{"compound": "GaAlNP", "space_group": "P3m1", "system": "+2.4% uniaxial strain along [11-20]", "method": "PET-OMat-S (machine-learned potential)", "lowest ω_opt(Γ) (< 0 if imaginary) [1/cm]": 108.2}
{"compound": "ordered Si₀.₅Ge₀.₅", "space_group": "R3, no. 146", "method": "DFT (r2SCAN)", "calculated bandgap energy [eV]": 0.62, "lab value": "Si0.5Ge0.5 (alloy, amorphous): optical gap 1.43 eV (film, hydrogenated a-Si,Ge:H, about 50 at.% Ge, magnetron sputtered, Tauc plot)"}
{"compound": "MnSnO₄", "space_group": "Cmmm, no. 65", "method": "PBE+U", "largest local magnetic moment (spin contribution) [μB]": 3.198}
{"compound": "Pt", "space_group": "Fm-3m", "method": "DFT-PBEsol", "V/N [Å3/atom]": 15.0, "lab value": "volume 15.08 Å³/atom (diffraction)"}